| formula | symmetry | case | method | remark | result | observed |
|---|---|---|---|---|---|---|
| fluorite CdF2 | Fm-3m | on the lattice of CaF2 | SevenNet-0 (machine-learned potential) | - | lowest optical phonon at the zone centre (negative if imaginary) 173.1 cm⁻¹ | - |
| tausonite (strontium titanium oxide) | - | uniaxial [110] strain of +1% | rigid-ion Morse (force field) | without LO-TO splitting | highest zone-center phonon frequency 691 cm-1 | unstrained SrTiO3 (cubic perovskite, Pm-3m): highest zone-centre phonon 546 cm⁻¹ (earlier experimental reports) |
| wurtzite boron monophosphide | - | biaxially strained by +1% in the (0001) plane | PBE | - | computed band gap 1.17 eV | unstrained BP (F-43m): band gap 2.0 eV (300 K) |
| LaNaO2 | No. 166 | P = 10 GPa | HSE06+D3(BJ) | - | computed band gap 3.45 eV | - |
| CrFeB8 | C2/m | - | PET-OMat-S (machine-learned potential) | - | volume 7.4 Å³/atom | - |
| stannic sulfide (SnS2) | No. 122 | - | LDA | - | lowest optical phonon at the zone centre (negative if imaginary) 58.62 cm⁻¹; mean electronic relative permittivity 7.044 | SnS2 (P-3m1): electronic permittivity 7.6 (in the basal plane) |
| CaCl2H2K2 | No. 123 | - | WC | - | hole mass (harmonic mean over directions) 1.728 m_e | - |
| Hf2S3Se | P3m1 | - | PBE+D3(BJ) | - | shear modulus (Hill average) 27.91 GPa; Young's modulus (Hill average) 67.62 GPa; elastic constant C11 138.8 GPa; elastic constant C12 26.29 GPa; elastic constant C13 8.64 GPa | - |
| AlB2N2Sb | No. 8 | - | r2SCAN+rVV10 | - | volume 15.8 Å³/atom | - |
| C2SiTi3 | No. 194 | - | PBE | - | formation energy -0.88 eV/atom | - |
| C54 titanium disilicide | No. 70 | P = 6 GPa | r²SCAN | - | volume 13.4 Å³/atom | TiSi2 (Fddd) at ambient pressure: volume 14.14 Å³/atom (diffraction) |
| AgCuAuSn | F-43m | - | MACE-MPA-0 (machine-learned potential) | without LO-TO splitting | highest zone-center phonon frequency 129 cm-1 | - |